DFT results

DFT (PBEsol) run on hexagonal HfN (hafnium mononitride) [P6_3/mmc] finished: density of states within about 0.2 eV of the Fermi energy = 0.238 states/eV per atom, average Fermi velocity = 7.359 10⁵ m/s
DFT (PBEsol) run on MgIn, (110)-oriented film, ~9 Å slab cut parallel to the {100} planes of the cubic parent structure finished: density of states within about 0.2 eV of the Fermi energy = 0.480 states/eV per atom
DFT-LDA run on (001) B1 indium(III) nitride surface, 20.9-Å-thick slab (remark: doubtful) finished: density of states within about 0.2 eV of the Fermi energy = 0.062 states/eV per atom
DFT (PBEsol) run on WMo2 [Cmmm] finished: density of states within about 0.2 eV of the Fermi energy = 0.564 states/eV per atom
DFT (PBE) run on tetragonal Pd4S (tetrapalladium sulfide) [P-42_1c], (100) face, 5.2-Å-thick slab finished: density of states within about 0.2 eV of the Fermi energy = 1.103 states/eV per atom
PBE+D3(BJ) run on monoclinic W2SeTe3 [Pm], freestanding sheet, 2 layers thick (remark: doubtful) finished: density of states within about 0.2 eV of the Fermi energy = 0.171 states/eV per atom
DFT (PBE) run on (001) orthorhombic Ti2Pd3 surface [Cmcm], 4.6-Å-thick slab finished: density of states within about 0.2 eV of the Fermi energy = 0.929 states/eV per atom
DFT-LDA run on orthorhombic manganese phosphide finished: density of states within about 0.2 eV of the Fermi energy = 0.509 states/eV per atom, spin polarization near the Fermi level = -51.33 %, largest atomic spin magnetic moment = 1.630 μ_B [lab value: ordered moment = 1.29 μB (for Mn)]
BLYP run on cubic ScHfCo2 [Fm-3m] finished: density of states within about 0.2 eV of the Fermi energy = 0.563 states/eV per atom, average Fermi velocity = 4.326 10⁵ m/s, spin polarization near the Fermi level = 23.38 %, largest atomic spin magnetic moment = 0.661 μ_B
BLYP run on (001) cubic BaPtAs surface [P2_13], 13.4-Å-thick slab finished: density of states within about 0.2 eV of the Fermi energy = 0.396 states/eV per atom
DFT (PBEsol) run on LiAl (lithium aluminide), (110)-oriented film, film thickness ~11 Å finished: density of states within about 0.2 eV of the Fermi energy = 0.241 states/eV per atom
DFT (PBEsol) run on (100) tetragonal SnSi4C3Ge2 surface [I-4m2], 5.2-Å-thick slab finished: density of states within about 0.2 eV of the Fermi energy = 0.283 states/eV per atom
DFT (PBE) run on MnCo2Pd [P4mm], (110) surface, 5.8 Å film finished: density of states within about 0.2 eV of the Fermi energy = 0.992 states/eV per atom, spin polarization near the Fermi level = -68.36 %, largest atomic spin magnetic moment = 3.961 μ_B
r2SCAN+rVV10 run on (001) MoAlB MAB phase surface, 9.3-Å-thick slab finished: density of states within about 0.2 eV of the Fermi energy = 0.403 states/eV per atom
DFT-LDA run on CoFe, (010)-oriented film, thickness ≈ 12 Å, indexed as {110} in the underlying cubic cell, W substituted for the outermost Fe finished: density of states within about 0.2 eV of the Fermi energy = 1.321 states/eV per atom, spin polarization near the Fermi level = -39.86 %, largest atomic spin magnetic moment = 2.485 μ_B
DFT (PBE) run on (101) tetragonal CoNiSi4 surface [P4/mmm], 12.3-Å-thick slab finished: density of states within about 0.2 eV of the Fermi energy = 0.258 states/eV per atom
PBE+rVV10L run on cubic In (indium) [Fm-3m], (001) face, 14.4-Å-thick slab finished: density of states within about 0.2 eV of the Fermi energy = 0.427 states/eV per atom
r2SCAN+rVV10 run on (100) tetragonal YCo2Ge2 surface [I4/mmm], 7.8-Å-thick slab finished: density of states within about 0.2 eV of the Fermi energy = 0.767 states/eV per atom
DFT (PBE) run on (100) monoclinic Re2SiGe surface [P2_1], 4.8-Å-thick slab finished: density of states within about 0.2 eV of the Fermi energy = 0.692 states/eV per atom
DFT (PBEsol) run on Pd (palladium), (001)-oriented film, film thickness ~10 Å finished: density of states within about 0.2 eV of the Fermi energy = 2.195 states/eV per atom
r2SCAN+SOC run on (110) tetragonal tungsten disilicide surface, 11.3-Å-thick slab finished: density of states within about 0.2 eV of the Fermi energy = 0.383 states/eV per atom
r2SCAN meta-GGA run on 2H-TaS2 [P63/mmc], sheet, 2 layers finished: density of states within about 0.2 eV of the Fermi energy = 0.717 states/eV per atom
DFT (PBEsol) run on (10-10) hexagonal HfMoP surface [P-62m], 17.8-Å-thick slab finished: density of states within about 0.2 eV of the Fermi energy = 0.482 states/eV per atom
DFT-LDA run on (11-20) hexagonal TaWN2 surface [P-6m2], 7.3-Å-thick slab finished: density of states within about 0.2 eV of the Fermi energy = 0.464 states/eV per atom
RPBE run on Ta2WSi6, (001)-oriented film, thickness ≈ 13 Å, indexed as {0001} in the underlying hexagonal cell, Hf substituted for the outermost Ta finished: density of states within about 0.2 eV of the Fermi energy = 0.432 states/eV per atom
DFT (PBEsol) run on Lu4IrCuZn2 [R-3m], (10-10) surface, 6.9 Å film finished: density of states within about 0.2 eV of the Fermi energy = 0.595 states/eV per atom
DFT (PBEsol) run on (010) orthorhombic palladium disulfide surface, 11.2-Å-thick slab (remark: doubtful) finished: density of states within about 0.2 eV of the Fermi energy = 0.194 states/eV per atom
DFT (PBEsol) run on (101) tetragonal TaP4 surface [P4/mmm], 8.1-Å-thick slab finished: density of states within about 0.2 eV of the Fermi energy = 0.558 states/eV per atom
BLYP run on (001) orthorhombic Ir2Co3 surface [Immm], 19.4-Å-thick slab finished: density of states within about 0.2 eV of the Fermi energy = 1.411 states/eV per atom, spin polarization near the Fermi level = -27.79 %, largest atomic spin magnetic moment = 1.672 μ_B
r2SCAN meta-GGA run on PtSn4 [Ccce], (110) surface, 5.6 Å film finished: density of states within about 0.2 eV of the Fermi energy = 0.382 states/eV per atom
vdW-DF2 run on MgPb [C2/m], (100) surface, 11.0 Å film (remark: doubtful) finished: density of states within about 0.2 eV of the Fermi energy = 0.477 states/eV per atom
DFT (PBE) run on (110) cubic AuCdSb surface [F-43m], 4.7-Å-thick slab finished: density of states within about 0.2 eV of the Fermi energy = 0.272 states/eV per atom